With DFT-HSE06, we obtain for ScSe₂ in C2/m, monoclinic a calculated smallest direct gap of 1.728 eV.

Calculations on C₁₂H₁₀Cl₂ZnN₂O₄ in P1̄, triclinic (on the lattice of C12H10Cl2HgN2O4) with vdW-DF3-opt2 yield a calculated smallest direct gap of 2.490 eV.

Calculations on moganite (SiO₂) in C2/c, monoclinic (+3% uniaxial strain along [100]) with DFT-HSE06 yield a calculated smallest direct gap of 7.848 eV. Measurements on unstrained SiO2 (P42/mnm) find an optical gap of 8.75 eV (single crystal, 290 K, optical absorption threshold).

With TPSSh, we obtain for Al₈N₄AsP₃ in Cm, monoclinic (+0.75% uniaxial strain along [010]) a calculated smallest direct gap of 0.659 eV.

With DFT-PBEsol, we obtain for Ca₄N₂HCl in R3̄m, rhombohedral (on the lattice of Sr4N2HCl) a calculated smallest direct gap of 2.333 eV.

With HSE06@PBE, we obtain for ZnCdS₂ in P3m1, trigonal a calculated smallest direct gap of 2.385 eV.

Calculations on Pb₃Mg₂Se₄Te in Imm2, orthorhombic with DFT (LDA) yield a calculated smallest direct gap of 1.006 eV.

Calculations on Zn₂Pb₆TeSSe₆ in I4mm, tetragonal with DFT (LDA) (remark: doubtful: the gap is so narrow that the bands may be crossed or inverted) yield a calculated smallest direct gap of 0.169 eV.

Calculations on SnZnP₂ in Aem2, orthorhombic with GW (G0W0@PBEsol) yield a calculated smallest direct gap of 1.059 eV. As measured, SnZnP2 (chalcopyrite, I-42d) has a band gap of 1.66 eV (at Γ).

Calculations on Ba3CaO4 in Cmmm with TASK yield a calculated smallest direct gap of 3.106 eV.

With GW (G0W0@PBE), we obtain for Na₃Cl₂Br in P3̄m1, trigonal a calculated smallest direct gap of 7.053 eV.

Calculations on C₁₁H₆ClO₃P in P1̄, triclinic (at 1.5 GPa) with r2SCAN+rVV10 yield a calculated smallest direct gap of 2.603 eV.

With MS2, we obtain for AlCa₂SbO₆ in Fm3̄m, cubic a calculated smallest direct gap of 3.237 eV.

With DFT-PBEsol, we obtain for LiSb₃O₄Br₂ in Amm2, orthorhombic (-1% biaxial strain in the (100) plane) a calculated smallest direct gap of 2.517 eV.

Calculations on C4H20B4Br2N2O6 in P-1 (at 3 GPa) with HISS+SOC yield a calculated smallest direct gap of 5.556 eV.

Calculations on Si2CN4 in Aea2 with DFT (LDA) yield a calculated smallest direct gap of 4.338 eV.